Cs2 Se4 Ta1 Tl1 [I-42m] / HSE06 / calculated band gap: 3.17 eV
magnesium carbonate (MgCO3) [P321], -2% uniaxial strain along [0001] / HSE06 / calculated band gap: 7.00 eV
Ag2 Ge1 Te3 [Imm2], on the lattice of Ag2SiTe3 / HISS / calculated band gap: 0.00 eV; vs experimental value: unstrained Ag2 Ge1 Te3 (phase not stated): band gap = 0.25 eV (thermal gap, transport)
Br3 Cd1 Cl3 Rb1 Sb1 [P1], +0.8% uniaxial strain along [100] / SCAN+rVV10 / calculated band gap: 3.36 eV
cadmium germanium phosphide chalcopyrite, +1% biaxial strain in the (001) plane / r2SCAN / calculated band gap: 1.17 eV; vs experimental value: unstrained CdGeP2 (chalcopyrite, I-42d): band gap = 1.72 eV (298 K, direct)
lanthanum oxybromide (LaOBr) [P4/nmm], at 0.5 GPa / HSE06 / calculated band gap: 5.35 eV; vs experimental value: LaOBr (P4/nmm) at ambient pressure: band gap = 5.35 eV (powder, diffuse reflectance)
ordered Sc0.25In0.25Ga0.5N [C2/m], on the lattice of ScInAl2N4 / HSE06 / calculated band gap: 3.01 eV
SnGe4S2Te3 [Cm] / r²SCAN-L (remark: doubtful: it relaxed to a cell whose proportions differ from the given one's by over 8%) / calculated band gap: 0.34 eV
RbAlIn2I6 [R3] / HISS / calculated band gap: 2.92 eV
MoB [I41/amd], +1.5% shear strain between [110] and [001] / vdW-DF3-opt1 / calculated band gap: 0.00 eV; vs experimental value: unstrained MoB (α, I41/amd): band gap = 0 eV (metallic, no gap)
Cl4 Ga1 S1 Ta1 [C2] / r2SCAN / calculated band gap: 2.30 eV
Ba2Zn [I4/mmm] / HSE06 / calculated band gap: 0.00 eV
Ca1 Li2 Pt1 [P4/mmm], on the lattice of CaPtAu2 / HSE06 / calculated band gap: 0.00 eV
As2 In2 K2 O1 [C2/m] / HSE06 / calculated band gap: 1.43 eV
Ag2InGaF6 [C2/m] / LDA / calculated band gap: 0.52 eV
tellurium (Te) [P3_121], +0.5% uniaxial strain along [0001] / PBEsol (remark: doubtful: it relaxed to a cell whose proportions differ from the given one's by over 8%) / calculated band gap: 0.00 eV; vs experimental value: unstrained Te (P3121): band gap = 0.34 eV (crystalline Te)
Bi1 Ru1 V1 [F-43m] / HSE06 / calculated band gap: 1.08 eV
ordered Mg0.75Cd0.25S0.25Te0.75 [R3m], on the lattice of Mg3ZnSTe3 / B3LYP / calculated band gap: 2.92 eV
NbTe2IBr [P-1] / HSE06+D3(BJ) / calculated band gap: 0.63 eV
Ca1 Mg1 N4 Si2 [I-4] / r²SCAN+D4 / calculated band gap: 4.41 eV
AgIrZn2 [I-4m2] / r²SCAN-L / calculated band gap: 0.00 eV
Cs2 F4 O2 Os1 [C2/m], +2.4% uniaxial strain along [001] / HSE06 / calculated band gap: 3.17 eV
Al1 Ga5 In1 P7 [R3m], on the lattice of InGa5AlAs7 / HSE06 / calculated band gap: 1.46 eV
Si1 V5 [R-3m] / HISS / calculated band gap: 0.00 eV